When AgHgAsS3 (Cc) (+1.6% biaxial strain in the (010) plane) is calculated with r2SCAN, the calculated minimum direct band gap is 1.678 eV. In the lab, unstrained AgHgAsS3 (Cc) shows a band gap of 1.9 eV (powder).
When a sheet of Cd2AsI is calculated with PBE+D3(BJ), the calculated minimum direct band gap is 0.293 eV.
When SrTiO3 (strontium titanium oxide) (P4mm) is calculated with HSEsol, the calculated minimum direct band gap is 3.675 eV. Experimentally, SrTiO3 (Pm-3m) has a smallest direct gap of 3.85 eV (spectroscopic ellipsometry at room temperature).
We ran r2SCAN0 on PbSb2O6 (lead metaantimonate) (P-31m) and found that its calculated minimum direct band gap is 4.677 eV.
We ran PBE+D3(BJ) on a nanosheet of ordered Sn0.5Ge0.5SSe and found that its calculated minimum direct band gap is 0.439 eV.
We ran PBE on alpha-quartz germanium oxide (P3_221) and found that its calculated minimum direct band gap is 3.291 eV. As measured, GeO2 (P3221) has a band gap of 6.6 eV (hexagonal, quartz type).
When LaLuSc2O6 (P-3m1) is calculated with r2SCAN, the calculated minimum direct band gap is 3.571 eV.
We ran PBE on In2AlP2As (I-4m2) and found that its calculated minimum direct band gap is 0.743 eV.